formula, space group, measured, theory, result
SrPdSb₃, "Pbcm, no. 57", -, r2SCAN+rVV10, plasma frequency 3.83 eV; rms Fermi velocity 5.79 ×10⁵ m/s; resistivity times mean free path 22.7 ×10⁻¹⁶ Ω m²; lowest plasma frequency 1.25 eV; highest plasma frequency 5.22 eV; resistivity times mean free path along best axis 14.2 ×10⁻¹⁶ Ω m²
Cu₂FeInS₄, "I4̄2m, no. 121", -, r²SCAN, mean Bader basin volume (Cu) 13.7 Å³; mean Bader basin volume (Fe) 12.4 Å³; mean Bader basin volume (In) 18.3 Å³; mean Bader basin volume (S) 24.8 Å³
Ni₂CoSi, "P4/mmm, no. 123", -, r²SCAN, shear modulus 128 GPa; Young's modulus 324 GPa; Poisson ratio 0.27; density 8.13 g/cm³; hydrostatic bulk modulus 231 GPa; universal anisotropy index 0.54
Ba₂NCl, "R3̄m, no. 166", -, r2SCAN+rVV10, field gradient Vzz (Ba) -0.43 ×10²¹ V/m²; field gradient's asymmetry (Ba) 0.00; quadrupole coupling size (Ba) 2.44 MHz; highest NQR line (Ba) 1.22 MHz; field gradient Vzz (N) 0.89 ×10²¹ V/m²; field gradient's asymmetry (N) 0.00
BaCa4Mg5, P4/mmm, -, r²SCAN, plasma frequency 4.23 eV; rms Fermi velocity 5.34 ×10⁵ m/s; resistivity times mean free path 16.4 ×10⁻¹⁶ Ω m²; lowest plasma frequency 3.62 eV; highest plasma frequency 4.51 eV; resistivity times mean free path along best axis 14.6 ×10⁻¹⁶ Ω m²
Ho6NpO12, R-3, -, r²SCAN, "sizes of spin moments without 4f moments (with spin-orbit coupling, Np) 0.97 μB; net spin moment without 4f moments (with spin-orbit coupling) 0.93 μB per formula unit"
KCoVS3, P21/m, -, r²SCAN, spin polarisation of current 36 %
La6Ag3Au, P21/m, -, r²SCAN, mean Bader charge (La) 1.08 e; mean Bader charge (Ag) -1.48 e; mean Bader charge (Au) -2.02 e
K(NH₃)₂I, "C2/c, no. 15", -, r2SCAN+rVV10, field gradient Vzz (K) -0.78 ×10²¹ V/m²; field gradient's asymmetry (K) 0.62; quadrupole coupling size (K) 1.14 MHz; highest NQR line (K) 0.606 MHz; field gradient Vzz (N) -7.60 ×10²¹ V/m²; field gradient's asymmetry (N) 0.03
Ti₄Ni₂Al₅, "P2/m, no. 10", -, r²SCAN, mean Bader charge (Ti) 1.17 e; mean Bader charge (Ni) -1.80 e; mean Bader charge (Al) -0.22 e
Ni6CuGa5, Cmmm, -, r²SCAN, formation energy -0.33 eV/atom
MgAu₄Ga, "Cmmm, no. 65", -, r²SCAN, states at Fermi level with spin-orbit coupling 0.27 per eV per atom
V12Rh3Pt, Pmmm, -, r²SCAN, volume 13.4 Å³/atom
NiTeSe₂, "R3̄m, no. 166", -, r²SCAN, colour CIELAB (L*) 81; colour CIELAB (a*) -1; colour CIELAB (b*) 6; colour CIELAB (C*) 6
K3NpO4(O2)2, P21/c, -, r²SCAN, electron density of states mass 38 m_e; effective density of conduction states at 300 K 5.9e+21 per cm³; distance to the next conduction band of its spin 0.00 eV; hole mass 50 m_e; hole density of states mass 19 m_e; effective density of valence states at 300 K 2e+21 per cm³
Ni₈RuTe₈, "Fm3̄m, no. 225", -, r²SCAN, nearest neighbours (Ni–Te) 2.46 Å; nearest neighbours (Ru–Te) 2.65 Å
LaY₃Co₈P₈, "P4/mmm, no. 123", -, r²SCAN, log moment slope with log volume 0.81; hydrostatic bulk modulus 140 GPa
Na₃InAs₂, "P2₁/c, no. 14", -, r²SCAN, mean electron effective mass 0.11 m_e
RbLiCrO4, P31c, -, r²SCAN, distance to the next valence band 0.00 eV
ordered Cs₀.₅K₀.₅CdCl₃, "Cmcm, no. 63", -, r2SCAN+rVV10, nearest neighbours (Cd–Cl) 2.43 Å; nearest neighbours (K–Cl) 3.16 Å; nearest neighbours (Cs–Cl) 3.36 Å
Ba₂Pd, "R3m, no. 160", -, r2SCAN+rVV10, formation energy -0.41 eV/atom
LaCu₂Ga₂, "I4/mmm, no. 139", -, r²SCAN, width of hyperbolic range 0.00 eV; mean interband ε2 from 800 to 2500 nm 34
La₄Ni₂N, "C2/m, no. 12", -, r²SCAN, colour CIELAB (L*) 76; colour CIELAB (a*) -1; colour CIELAB (b*) 3; colour CIELAB (C*) 4
Li₂CeCoF₈, "Cmmm, no. 65", -, r2SCAN+U, formation energy -3.24 eV/atom
NiPdCuSn, "I4̄m2, no. 119", -, r²SCAN, states at Fermi level with spin-orbit coupling 0.42 per eV per atom
Cs3As2, C2/c, -, HSE, calculated least direct gap 0.29 eV
CsRb₂Au₃, "P4/mmm, no. 123", -, r2SCAN shifted to the HSE06 gap + SOC, refractive index at long wavelengths 2.55; electronic permittivity 6.51; refractive index at 589 nm 3.22; birefringence at long wavelengths 0.026; birefringence at 589 nm 0.030; onset of direct absorption at 1 per μm 1.52 eV
MgZrPd₆, "P4/mmm, no. 123", -, r²SCAN, formation energy -0.68 eV/atom
TiV₅, "Cmmm, no. 65", -, r²SCAN, formation energy 0.01 eV/atom
monoclinic hafnium dioxide, "P2₁/c, no. 14", "smallest direct gap 5.61 eV (monoclinic, powder, 300 K, diffuse reflectance), band gap 5.9 eV", HSE, calculated least direct gap 5.76 eV; calculated band gap with spin-orbit coupling 5.69 eV; calculated least direct gap with spin-orbit coupling 5.76 eV
ScZrN₂, "R3̄m, no. 166", -, r²SCAN, unscreened plasma energy of free electrons 6.55 eV; least unscreened plasma energy over polarisations 6.32 eV; lowest plasmon 2.38 eV; width of clear window above plasmon 0.38 eV; plasmonic quality −ε1/ε2 at 633 nm 4.1; sunlight absorbed by an opaque piece 30 %
CaNi₃AlB, "P6/mmm, no. 191", -, r²SCAN, colour CIELAB (L*) 78; colour CIELAB (a*) -1; colour CIELAB (b*) 13; colour CIELAB (C*) 13